Simulation summary

Ca3B2C4N4 (C2/m) by r²SCAN, of the electrons alone, at long wavelengths => birefringence δ 0.941, n 2.355
Sr2H3I (P-3m1, trigonal) by r²SCAN, of the electrons alone, at long wavelengths => birefringence δ 0.040, n 2.055
KGe2SiP3 (Pmc21, orthorhombic) by r²SCAN, of the electrons alone, at long wavelengths => birefringence δ 0.743, n 2.674
LiAuS2 (C2/m, monoclinic) by r²SCAN, of the electrons alone, at long wavelengths => birefringence δ 1.994
Pb2Si2PoO8 (R-3m, rhombohedral) by r²SCAN, of the electrons alone, at long wavelengths => birefringence δ 0.017, n 2.230
cesium sodium bismuth chloride (P-3m1, trigonal) by r²SCAN, of the electrons alone => birefringence δ 0.009, n 1.723
LiSrN (P4/nmm) by r²SCAN, of the electrons alone, at long wavelengths => birefringence δ 0.130, n 2.513
KBaP (P-62m, hexagonal) by r²SCAN, of the electrons alone, at long wavelengths => birefringence δ 0.046, n 2.641
potassium germanium iodide (Pnma, orthorhombic) by r²SCAN, of the electrons alone, at long wavelengths => birefringence δ 0.282, n 2.336
cubic Cs3Sb (Fm-3m) by HSE06, of the electrons alone, at long wavelengths => birefringence δ 0.000, n 2.530 [lab value: Cs3Sb (phase not stated): refractive index = 3.61 (at 1064 nm)]
indium oxybromide (Pmmn, orthorhombic) by r²SCAN, of the electrons alone => birefringence δ 0.205, n 1.962
antimony sulfoiodide (P3m1, trigonal) by r²SCAN, of the electrons alone => birefringence δ 0.977, n 3.173 [lab value: SbSI (phase not stated): refractive index = 2.7 (least principal value)]
Dion–Jacobson CsBiNb2O7 by HSE06, of the electrons alone, at long wavelengths => birefringence δ 0.145, n 2.041
Bi2OS2 (P4/nmm) by r²SCAN, of the electrons alone => birefringence δ 1.102, n 3.672
bismuth thiophosphate (P-1, triclinic) by r²SCAN, of the electrons alone => birefringence δ 0.691, n 2.587
ZrO(ClO2)2 (P4bm, tetragonal) by r²SCAN, of the electrons alone, at long wavelengths => birefringence δ 0.079, n 1.759
barium metavanadate (C2/m, monoclinic) by r²SCAN, of the electrons alone => birefringence δ 0.273, n 2.217
Cs2NaGaP2 (Ibam) by r²SCAN, of the electrons alone, at long wavelengths => birefringence δ 0.366, n 2.477
Ba2GeP2 (P21/c) by r²SCAN, of the electrons alone, at long wavelengths => birefringence δ 0.251, n 3.080
w-BN (P63mc) by r²SCAN, of the electrons alone => birefringence δ 0.036, n 2.111 [lab value: BN (cubic (zincblende), F-43m): refractive index = 2.117 (at 589 nm, 300 K); BN (hexagonal layered (hBN), P63/mmc): size of the birefringence = 0.9 (single crystal, at 250 nm, optically negative, imaging spectroscopic ellipsometry)]
YBiO2Cl2 (P21/m) by r²SCAN, of the electrons alone, at long wavelengths => birefringence δ 0.186, n 2.104
ZnSb2 (P43212, tetragonal) by r²SCAN, of the electrons alone, at long wavelengths => birefringence δ 0.197, n 4.880
PbSnTe2 (R-3m, rhombohedral) by r²SCAN, of the electrons alone, at long wavelengths => birefringence δ 0.004, n 5.779
MgTlSb (P4/nmm, tetragonal) by r²SCAN, of the electrons alone => birefringence δ 0.450, n 4.355